Compound; Symmetry; System; Theory; Remark; Result; measured
Ga3AlO6; R3; +2% biaxial strain in the (0001) plane, other dimensions held; PBE0@PBE; -; computed band gap 4.89 eV; Al0.5Ga1.5O3 (alloy, monoclinic beta, C2/m): band gap = 5.15 eV (film, XPS energy loss onset)
BST50 (BaSrTi2O6); R3m; -; DFT-PBEsol; -; volume 12.2 Å³ per atom; -
B1 aluminum nitride; -; -; DFT-PBEsol; -; bulk modulus 264 GPa; bulk modulus = 221 GPa (rocksalt)
tantalum pentoxide (Ta2O5); Cmmm; +3% strain applied along the [100] axis; DFT-PBE; -; volume 14.3 Å³ per atom; unstrained Ta2O5 (Pmmm): volume = 12.73 Å³/atom (diffraction)
HgCd2S2Se; P3m1; -; PET-OMat-S (machine-learned potential); -; bulk modulus 49 GPa; -
wurtzite aluminum phosphide; P6_3mc; (11-20)-plane biaxial strain: -2.4%; GW (G0W0 from LDA); -; computed band gap 2.26 eV; unstrained AlP (F-43m): band gap = 2.45 eV (300 K, indirect)
SiGe5N8; Pm; +1.5% strain applied along the [001] axis; DFT-PBEsol; doubtful; hole mass (harmonic mean over directions) 4.767 m_e; -
VCu3SeS3; R3m; (0001)-plane biaxial strain: +2.25%; DFT (r2SCAN); -; volume 20.5 Å³ per atom; -
Ti2TaRu3; P4/mmm; -; PET-OMAD-S (machine-learned potential); -; volume 14.6 Å³ per atom; -
In3AlN4; Cm; (010)-plane biaxial strain: -2.25%; hybrid DFT (HSE06); -; computed band gap 1.64 eV; -
α-Pd3Nb; -; -; CHGNet 0.3.0 (machine-learned potential); -; volume 15.7 Å³ per atom; volume = 14.90 Å³/atom (diffraction)
MoVSe2Te2; P-6m2; -; rev-vdW-DF2; -; energy of formation -0.45 eV per atom; -